HfTiO4 (space group P21/m), N substituting for O (next to 1 Ti), 1 in 32; HSE06 (remark: doubtful); computed widest gap near the Fermi level: 2.417 eV; vs experimental value: HfTiO4 (orthorhombic, Pbcn): optical gap = 3.42 eV (nanostructure, nanocrystalline sputtered film, allowed indirect transition, optical transmission)
GeSi5 (space group P-3m1, no. 164), Ge-site P (P_Ge), 1 in 8; r2SCANh; computed widest gap near the Fermi level: 0.489 eV; computed gap between filled and empty levels: 0.000 eV
InTe (space group P63/mmc); HSEsol; computed widest gap near the Fermi level: 1.010 eV; computed gap between filled and empty levels: 1.010 eV; vs experimental value: InTe (P63/mmc): band gap = 2.1 eV (film, 1 layer, scanning tunnelling spectroscopy)
ordered SnS1.5Se0.5 (space group P3m1, no. 156); LDA; computed widest gap near the Fermi level: 0.462 eV; computed gap between filled and empty levels: 0.462 eV